{"compound": "MgTi3Ir4", "space_group": "R-3m", "method": "vdW-DF-C09", "DOS near EF (about ±0.2 eV) [states/eV per atom]": 1.177}
{"compound": "SmNiRuGe2", "space_group": "I-4m2", "method": "HSE06", "remark": "doubtful: the run may have ended in a false, metastable or unconverged electronic or spin state", "DOS near EF (about ±0.2 eV) [states/eV per atom]": 0.361, "spin polarization ratio near the Fermi energy [%]": 33.72, "max. atomic spin moment ms [μ_B]": 5.804}
{"compound": "Fe5Co3PtNi", "space_group": "P4mm", "system": "-1% uniaxial strain along [110]", "method": "PBEsol", "unit-cell parameter a [Å]": 2.673, "unit-cell edge length c [Å]": 15.97, "ρ [g/cm³]": 10.33, "mean nearest-neighbor separation [Å]": 2.434, "d_min(Pt–first shell) [Å]": 2.653, "maximum first-shell Pt–neighbour separation r_max [Å]": 2.673}
{"compound": "Hg3PdGa2Al3", "space_group": "P-62m", "method": "optB88-vdW", "remark": "doubtful", "DOS near EF (about ±0.2 eV) [states/eV per atom]": 0.437}
{"compound": "LiCoSe2", "space_group": "R-3m", "method": "HSE03", "computed smallest valence-to-conduction band gap at the same k-point [eV]": 2.031}
{"compound": "YGaF6", "space_group": "Fm-3m", "method": "AK13", "remark": "doubtful", "hole effective mass (harmonic mean over directions) [m₀]": 5.032}
{"compound": "MnSe", "space_group": "P63/mmc", "method": "r2SCAN", "remark": "not the ground state; doubtful: it relaxed to a cell whose proportions differ from the given one's by over 8%", "net spin moment [Bohr magnetons per atom]": 2.50}
{"compound": "C12H12O4", "space_group": "C2/m", "system": "at 3 GPa", "method": "HSE06+D3(BJ)", "volume per atom [Å³ per atom]": 7.6, "lab value": "C12H12O4 (C2/m) at ambient pressure: volume 9.20 Å³/atom (293 K, diffraction)"}